* Ir2MoTi3 (space group Cmmm), under biaxial strain of +1% in the (001) plane: DFT-PBEsol calculated energy gap 0.0 eV
* NiO3Sn (space group R-3), under uniaxial strain of -2.25% in the [11-20] direction: LDA+U calculated energy gap 2.1 eV
* Cl6CsSnTl (space group P312): hybrid DFT (HSE06) calculated energy gap 2.3 eV
* AgPtY2 (space group Fm-3m): optPBE-vdW calculated energy gap 0.0 eV
* F3InV (space group Pm-3m): evGW@r2SCAN calculated energy gap 3.4 eV
* CoPtSe4 (space group P2/m), under uniaxial strain of +3% in the [010] direction: sX-LDA calculated energy gap 0.0 eV
* ordered Ga0.25Al0.75N (space group C2/m), at a pressure of 4 GPa: DD-RSH-CAM calculated energy gap 5.5 eV; vs observed: Ga0.25Al0.75N (alloy, wurtzite, P63mc): band gap = 5.25 eV (film, 300 K, deep-UV photoluminescence)
* ordered CdSe0.25Te0.75 (space group Pm): TPSSh calculated energy gap 1.3 eV
* W (space group Pm-3n), (110) plane strained biaxially by +2.4%, remaining dimensions unchanged: MS2 calculated energy gap 0.0 eV; vs observed: unstrained W (β, Pm-3n): band gap = 0 eV (a metal, no gap)
* ordered Cd0.8Hg0.2S0.6Te0.4 (space group R3m), +4.5% [11-20]/[1-100] shear strain: HISS calculated energy gap 0.5 eV
* ordered PdAl0.75Ga0.25 (space group Im-3m): DFT (r2SCAN) calculated energy gap 0.0 eV
* B2LaMo2N2Y (space group P4mm): rev-vdW-DF2 calculated energy gap 0.0 eV
* K4O5Pd2S (space group Cm): evGW0@r2SCAN calculated energy gap 2.2 eV
* C2Ge3Pb (space group P3m1), at a pressure of 5 GPa: DFT-PBEsol calculated energy gap 0.0 eV
* ordered ZnSe0.5Te0.5 (space group R3m), under biaxial strain of +3% in the (0001) plane: GLLB-SC calculated energy gap 1.1 eV; vs observed: unstrained ZnSe0.5Te0.5 (alloy, F-43m): band gap = 2.3 eV
* ordered Ga0.5Al0.5N (space group Pmmn), under biaxial strain of -2% in the (100) plane: hybrid DFT (HSE06) calculated energy gap 3.7 eV
* BeCd2STe2 (space group P63mc): WC calculated energy gap 0.2 eV
* Lu4N2O3 (space group C2/m): hybrid DFT (HSE06) calculated energy gap 3.1 eV
* ordered CdSe0.5S0.5 (space group P-4m2), superlattice, 4/4 stacking: PBE0 calculated energy gap 2.3 eV
* CGe3Si4 (space group Amm2): BEEF-vdW calculated energy gap 0.0 eV
* ordered Ba0.5Ca0.5MgIn (space group P-3m1): r2SCAN-L calculated energy gap 0.0 eV
* Cd3HgSTe3 (space group Pm): hybrid DFT (HSE06) calculated energy gap 0.9 eV
* Ca2Rh (space group I4/mmm): HISS calculated energy gap 0.0 eV
* C6GeSi5 (space group P31m), using the SnSi5C6 cell parameters: hybrid DFT (HSE06) calculated energy gap 3.3 eV
* AlGa2P2Sb (space group Cm), under biaxial strain of -1% in the (100) plane: TPSSh calculated energy gap 1.3 eV
* NaI2 (space group C2/m): RS-DDH calculated energy gap 3.3 eV
* N3Ti2Zr (space group I4/mmm): DFT (LDA) calculated energy gap 0.0 eV
* Al3N6Sc2Y (space group P3m1): DD-RSH-CAM calculated energy gap 1.6 eV
* Ga3AlP3N (space group Pm): hybrid DFT (HSE06) calculated energy gap 0.8 eV
* F6PbSr (space group R-3): r2SCAN0 calculated energy gap 7.5 eV
* BeTe4Zn3 (space group P-43m), under biaxial strain of +1.5% in the (001) plane: CAM-B3LYP calculated energy gap 4.9 eV
* TiZn (space group Pmma), using the TiAl cell parameters: optB88-vdW calculated energy gap 0.0 eV